compound, symmetry, system, measured, theory, remark, result
C6H16CoN10O8, P-1, +3.6% biaxial strain in the (001) plane, -, r2SCAN+rVV10, -, highest spin magnetic moment among all atomic sites 2.680 μ_B
Ba₃Fe₂PbO₉, #164, -, -, DFT (LDA), not the ground state; doubtful: it includes the strain energy of another functional's geometry, E_form -2.2 eV/atom
Ca₄Zr₃O₁₀, #139, -, -, PET-OMat-S (machine-learned potential), -, average volume per atom 14 Å³ per atom
Ba₄Zn₆TlGaSn₈, #121, -, -, hybrid DFT (HSE06), -, mean density of states in a window of roughly ±0.4 eV centred on E_F 0.223 states/eV per atom
rutile tin(IV) oxide, #136, +2.25% shear strain between [110] and [001], -, PET-OMat-S (machine-learned potential), -, E(ε) − E(0) 1.736 meV/atom; shearing stress 1.938 GPa
YbMn₂Ga₂, #139, -, -, MACE-MPA-0 (machine-learned potential), not the ground state, softest optical mode frequency at q = 0 (negative if unstable) 64.37 cm⁻¹
HfTiAsSb, #156, P3m1 order with 12% unlike pairs, -, PET-OMAD-S (machine-learned potential), -, E_form -0.7 eV/atom
triiron boride, #121, -, -, MACE-MPA-0 (machine-learned potential), -, softest optical mode frequency at q = 0 (negative if unstable) -75.49 cm⁻¹
CdCu₃S₃Se, #25, -, -, PET-OMAD-S (machine-learned potential), without LO-TO splitting, maximum zone-center phonon frequency (no LO-TO splitting) 338 cm⁻¹
fluorite-type platinum dialuminide, -, -, volume = 17.20 Å³/atom (diffraction), hybrid DFT (HSE06), -, average volume per atom 17 Å³ per atom
TaWCu2Rh2, Imm2, -, -, DFT-PBEsol, -, average volume per atom 14 Å³ per atom
Zn₃Hg₃Se₅Te, #12, -, -, BLYP, -, mean density of states in a window of roughly ±0.4 eV centred on E_F 0.274 states/eV per atom